Computed values

## manganese(II) carbodiimide [P6₃/mmc, hexagonal]
r2SCAN-L results
remark: not the ground state
net magnetic moment μ: 1.2 μB/atom

## Y₄CNS₂ [P2/m, monoclinic]
MGGAC results
density of states within about 0.2 eV of the Fermi energy: 0.207 states/eV per atom

## C2N2S3 [Pnma], at 2 GPa
HSE12s results
theoretical direct band gap: 3.832 eV
orientationally averaged effective hole mass (harmonic average): 2.050 m0

## ZrTiVN₃ [P3m1, trigonal], +1.6% (0001) biaxial strain
r2SCAN results
(0001) out-of-plane strain: -1.338 %

## CoPt2Cu3 [Pmmm]
WC results
net magnetic moment μ: 0.4 μB/atom

## CrV₃P₄ [Pm, monoclinic], -1% (001) biaxial strain
HSE06 results
remark: doubtful: the average over energy may be far from the value at the Fermi level itself, and can even change the other way
density of states within about 0.2 eV of the Fermi energy: 0.356 states/eV per atom

## EuCd₂ [Imma, orthorhombic]
PBEsol+SOC results
density of states within about 0.4 eV of the Fermi energy: 1.914 states/eV per atom
maximum spin magnetic moment on a single atom: 6.536 Bohr magnetons
maximum absolute local orbital moment: 0.349 Bohr magnetons

## Mn₄Fe₂Pd₂CoNi₃ [I4mm, tetragonal]
PBEsol results
density of states within about 0.4 eV of the Fermi energy: 0.798 states/eV per atom
spin polarization around the Fermi energy: -30.54 %
maximum spin magnetic moment on a single atom: 3.610 Bohr magnetons

## W₃ZrS₇Te [P3m1, trigonal], pressurized to 2 GPa
r2SCAN+D3(BJ) results
volumetric change: -3.807 %

## CoFe [C2/m, monoclinic]
mBEEF results
net magnetic moment μ: 2.1 μB/atom
experiment: Fe0.5Co0.5 (Pm-3m): saturation moment per atom = 2.42 μB (magnetization)

## AgAuZnSiS₄ [I-4, tetragonal]
optB88-vdW results
orientationally averaged effective hole mass (harmonic average): 0.979 m0

## BaPbPCl [R3m, rhombohedral]
HSE06 results
theoretical direct band gap: 1.935 eV

## InSc₂AlO₅ [P3m1, trigonal]
r2SCAN results
remark: doubtful: it includes the strain energy of another functional's geometry
formation energy: -2.9 eV atom⁻¹

## Ca₂CoOsO₆ [I4/m, tetragonal]
r2SCAN results
net magnetic moment μ: 0.5 μB/atom
experiment: Ca2CoOsO6 (P21/c): saturation moment per atom = 0.177 μB (powder, 5 K, SQUID hysteresis loop to 5 T)

## ordered WS₀.₇₅Se₁.₂₅ [Pm, monoclinic], -1.6% (001) biaxial strain
rev-vdW-DF2 results
remark: doubtful
electron band mass: 0.45 m0

## V₄Rh₄As₃P [Pm, monoclinic], with the lattice vectors of Nb₄Rh₄As₃P
PBEsol results
net magnetic moment μ: 0.3 μB/atom

## Sr3RuFe2O9 [P-3m1], +1% biaxial strain in the (11-20) plane, other dimensions held
HSE06 results
maximum spin magnetic moment on a single atom: 3.971 Bohr magnetons

## CaIrO3 [P6322]
MACE-MPA-0 (machine-learned potential) results
volume per atom: 14 Å³ per atom
experiment: CaIrO3 (Cmcm): volume = 11.31 Å³/atom (293 K, diffraction)

## PdCo₃SiGe₃ [Cm, monoclinic], -2.4% (100) biaxial strain
r2SCAN results
density of states within about 0.2 eV of the Fermi energy: 0.465 states/eV per atom
strain-induced change in total energy: 10.33 meV atom⁻¹
half-trace of the in-plane stress tensor (compression negative): -5.407 GPa

## Ba₂MnB₂O₆ [C2/m, monoclinic], FM spin arrangement
PBEsol results
formation energy: -2.6 eV atom⁻¹

## Lu3GeS2 [C2/c]
r2SCAN results
volume per atom: 21 Å³ per atom

## BaBi₂S₆ [P-31m, trigonal]
MACE-MPA-0 (machine-learned potential) results
elastic stiffness constant C11: 17.01 GPa
elastic stiffness constant C12: 51.04 GPa
elastic stiffness constant C13: 17.27 GPa
elastic stiffness constant C33: 22.00 GPa
elastic stiffness constant C44: -22.10 GPa

## Ca₅PdAg₄ [P4/mmm, tetragonal]
OFR2 results
remark: doubtful: it includes the strain energy of another functional's geometry
formation energy: -0.3 eV atom⁻¹

## rhombohedral double perovskite Ba₂BiTaO₆, -0.8% [11-20] uniaxial strain
PBEsol results
remark: doubtful: the cells may differ in a second way, such as a distortion that only some of them made, so their differences needn't come from the stated change
orientationally averaged effective hole mass (harmonic average): 0.419 m0
strain-induced change in total energy: -0.861 meV atom⁻¹
uniaxial stress (tension positive): 0.434 GPa

## Cd₆TeSe₅ [P1, triclinic]
HSE06 results
remark: doubtful: it includes the strain energy of another functional's geometry
formation energy: -0.6 eV atom⁻¹

## K₂BaSnI₆ [R3, rhombohedral]
r2SCAN results
electron band mass: 0.90 m0

## Sc₃SnN₂ [P6₃/mmc, hexagonal]
WC results
theoretical band-gap energy: 0.0 eV

## trigonal GST147, +6.75% [11-20]/[1-100] shear strain
r2SCAN+rVV10 results
strain-induced change in total energy: 14.09 meV atom⁻¹
τ: 2.083 GPa

## manganese aluminum [P4/mmm, tetragonal], -2.25% [001] uniaxial strain
MACE-MPA-0 (machine-learned potential) results
strain-induced change in total energy: 2.159 meV atom⁻¹
uniaxial stress (tension positive): -2.154 GPa

## Ta₃MgN [Cmcm, orthorhombic]
HSE06 results
theoretical band-gap energy: 0.0 eV

## copper chromium disulfide [R3m, rhombohedral]
PBEsol results
formation energy: -0.4 eV atom⁻¹

## CuGaTi₂O₆ [R3, rhombohedral], -2.4% (10-10) biaxial strain
mBJ results
remark: doubtful
electron band mass: 3.80 m0